First-principles data

Calculations on AlGaN2 (P4/mmm) with DFT (PBE) yield an average electronic part of the relative permittivity of 6.440. In the lab, Al0.5Ga0.5N (alloy, P63mc) shows an electronic permittivity of 4.4 (film, in the basal plane, infrared ellipsometry).

With DFT (PBEsol), we obtain for SnHfGe2Si2N8 (P1) an average electronic part of the relative permittivity of 6.440 and a long-wavelength refractive index n∞ averaged over polarisation directions of 2.538.

With RPBE+D3, we obtain for Li2BrCl (P4/mmm) an average electronic part of the relative permittivity of 3.125, a long-wavelength refractive index n∞ averaged over polarisation directions of 1.768 and an optical anisotropy Δn (ne − no) of -0.006.

With PBE+D3(BJ), we obtain for NbSeSBr2 (Cm) (remark: doubtful) an average electronic part of the relative permittivity of 6.636 and a long-wavelength refractive index n∞ averaged over polarisation directions of 2.576.

Calculations on Hf2SrBaO6 (I-42m) with DFT (PBE) yield an average electronic part of the relative permittivity of 4.510, a long-wavelength refractive index n∞ averaged over polarisation directions of 2.124 and an optical anisotropy Δn (ne − no) of 0.019.

With DFT (PBEsol), we obtain for TiHfLi2K2N4 (I-42m) an average electronic part of the relative permittivity of 5.392, a long-wavelength refractive index n∞ averaged over polarisation directions of 2.322 and an optical anisotropy Δn (ne − no) of -0.679.

Calculations on V4Co4Sn3Si (P-43m) with DFT (PBE) (remark: doubtful) yield an average electronic part of the relative permittivity of 31.90 and a long-wavelength refractive index n∞ averaged over polarisation directions of 5.648.

Calculations on Zn4Se2TeS (I-42m) with DFT (PBEsol) (remark: doubtful) yield an average electronic part of the relative permittivity of 7.594 and a long-wavelength refractive index n∞ averaged over polarisation directions of 2.756.

With r2SCAN meta-GGA, we obtain for ThOSe (P4/nmm) (remark: doubtful) an average electronic part of the relative permittivity of 7.527 and a long-wavelength refractive index n∞ averaged over polarisation directions of 2.744.

With DFT (PBEsol), we obtain for potassium iodide (KI) (Fm-3m) an average electronic part of the relative permittivity of 2.949, a long-wavelength refractive index n∞ averaged over polarisation directions of 1.717 and an optical anisotropy Δn (ne − no) of 0.000. Experiment gives KI (Fm-3m) an electronic permittivity of 2.69 (NaCl type) and a refractive index of 1.631 (cubic, single crystal, at 2000 nm, 298 K).

With DFT (PBE), we obtain for SnHfO4 (P-4m2) an average electronic part of the relative permittivity of 5.259 and a long-wavelength refractive index n∞ averaged over polarisation directions of 2.293.

With DFT (PBEsol), we obtain for BeNaCsF4 (P6_3) an average electronic part of the relative permittivity of 1.933, a long-wavelength refractive index n∞ averaged over polarisation directions of 1.390 and an optical anisotropy Δn (ne − no) of 0.011.